| crystal | symmetry | case | theory | cell volume per atom [A^3/atom] | observed |
|---|---|---|---|---|---|
| tetragonal Cs2NaInI6 | P4/mmm, #123 | at a pressure of 0.5 GPa | DFT (PBEsol) | 42.0 | - |
| Na2Co2Ge2O7 | Ama2 | - | PBE+U | 13.9 | - |
| rock-salt ZrC | - | - | rSCAN | 13.0 | volume 12.98 Å³/atom (298 K, diffraction) |
| trigonal Au4Cu2Pd3Sb3 | P3m1, #156 | - | r2SCAN meta-GGA | 20.4 | - |